Dy2CaS4 (space group No. 122) by HSE06 (remark: 4f levels left out) -> calculated lowest direct bandgap 3.07 eV, calculated band-gap energy (incl. SOC) 2.99 eV
Na4Ba3P4 (space group Immm) by HSE06 -> calculated lowest direct bandgap 1.05 eV, theoretical density 3.64 g/cc, energy above the convex hull of competing phases 6 meV/atom
ordered Mg0.5Cd0.5O (space group No. 26) by HSE06 -> calculated lowest direct bandgap 2.67 eV, theoretical density 5.04 g/cc, energy above the convex hull of competing phases 62 meV/atom
rhombohedral Ca3SiO5 (space group R3m) by HSE06 -> calculated lowest direct bandgap 4.82 eV
BiAgO2 (space group No. 11) by HSE06 -> calculated lowest direct bandgap 2.83 eV
Li4Sr2MgSi2N6 (space group C2/m) by HSE06 -> calculated lowest direct bandgap 4.26 eV
Cu2ZnIn2S5 (space group C2221) by HSE06 -> calculated lowest direct bandgap 1.53 eV, calculated band-gap energy (incl. SOC) 1.52 eV, theoretical density 4.56 g/cc, energy above the convex hull of competing phases 2 meV/atom
MgLi2O2 (space group No. 164) by HSE06 -> calculated lowest direct bandgap 6.84 eV, theoretical density 2.77 g/cc, energy above the convex hull of competing phases 29 meV/atom
PbTi2O6 (space group P-31m) by B3LYP -> calculated lowest direct bandgap 3.02 eV, calculated band-gap energy (incl. SOC) 2.63 eV, theoretical density 6.34 g/cc, energy above the convex hull of competing phases 66 meV/atom
Ca3GeN3 (space group R-3) by r2SCAN -> calculated lowest direct bandgap 1.17 eV
CdBaSe2 (space group No. 62) by HSE06 -> calculated lowest direct bandgap 2.07 eV
InZnCl3 (space group No. 1) by HSE06 -> calculated lowest direct bandgap 4.02 eV
Zn2OSe (space group No. 122) by HSE06 -> calculated lowest direct bandgap 1.84 eV
Ti2CaBaO6 (space group No. 107) by r2SCANh -> calculated lowest direct bandgap 3.33 eV, calculated band-gap energy (incl. SOC) 3.33 eV, theoretical density 4.96 g/cc, energy above the convex hull of competing phases 46 meV/atom
barium orthovanadate (Ba3V2O8) (space group No. 166) by HSE06 -> calculated lowest direct bandgap 5.57 eV [measured: optical gap 3.57 eV (powder, diffuse reflectance edge)]
chalcopyrite lithium gallium ditelluride by HSE06 -> calculated lowest direct bandgap 2.62 eV [measured: band gap 2.31 eV (chalcopyrite)]
TaBaF7 (space group No. 205) by r2SCAN0 -> calculated lowest direct bandgap 9.45 eV, theoretical density 6.23 g/cc, energy above the convex hull of competing phases -157 meV/atom
RbCuHfSe3 (space group P21/m) by HSE06 -> calculated lowest direct bandgap 1.19 eV [measured: RbCuHfSe3 (Cmcm): band gap 1.2 eV (powder, diffuse reflectance)]
TKPP (K4P2O7) (space group No. 194) by HSE06 -> calculated lowest direct bandgap 5.44 eV
Ga4GeAs2Se (space group No. 121) by HSE06 -> calculated lowest direct bandgap 1.35 eV
TeSe4 (space group No. 9) by HSE06 -> calculated lowest direct bandgap 1.17 eV [measured: Te0.2Se0.8 (alloy, P3121): band gap 1.53 eV (film, transmittance and reflectance)]
Ag3Te2 (space group No. 12) by HSE06 -> calculated lowest direct bandgap 0.51 eV, theoretical density 7.28 g/cc, energy above the convex hull of competing phases 8 meV/atom
ZrOSe (space group P213) by HSE06 -> calculated lowest direct bandgap 3.62 eV, calculated band-gap energy (incl. SOC) 2.80 eV
Sr3Ra3Sb2N2 (space group No. 194) by HSE06 -> calculated lowest direct bandgap 1.38 eV